Computed values

Calculations on FeSi-type RuSi (at 4.5 GPa) with PET-OMat-S (machine-learned potential) yield a volume of 13 Å³ per atom.
Calculations on WMo$_2$Si$_6$ (C222, No. 21) (under uniaxial strain of -4.5% in the [010] direction) with r²SCAN yield an energy relative to the unstrained cell of 39.73 meV/atom and a uniaxial stress, positive in tension of -22.29 GPa.
In experiments on Ag (Fm-3m), the volume is 17.06 Å³/atom (diffraction). With PW91, we obtain for face-centered cubic Ag a volume of 18 Å³ per atom.
Calculations on TiTaWAl$_9$ (Fmm2, No. 42) with RPBE (remark: doubtful: it includes the strain energy of another functional's geometry) yield a formation energy of -0.3 eV per atom.
In the lab, YCo4B (CeCo4B type, P6/mmm) shows a saturation moment per atom of 0.442 μB (4.2 K). With PBEsol, we obtain for YCo$_4$B (P6/mmm, No. 191) (FM state) a net magnetic moment of 0.6 μB per atom.
Calculations on Sc$_3$RuIr$_2$P$_3$ (Amm2, No. 38) ((010) biaxial strain, ε = -1%) with PET-OMAD-S (machine-learned potential) yield an energy relative to the unstrained cell of 3.196 meV/atom and a mean in-plane stress, positive in tension of -3.525 GPa.
Calculations on ordered Mg$_{0.375}$Zn$_{0.625}$O (P3m1, No. 156) (+3% axial strain along [1$\bar{1}$00] at fixed cross-section) with HSE06@PBE yield a calculated band gap of 2.8 eV.
Calculations on Sn$_2$Si$_3$CGe$_4$ (Imm2, No. 44) (+2% biaxial strain in (001), no Poisson relaxation) with SCAN yield a density of states within about 0.2 eV of the Fermi level of 0.100 states/eV per atom.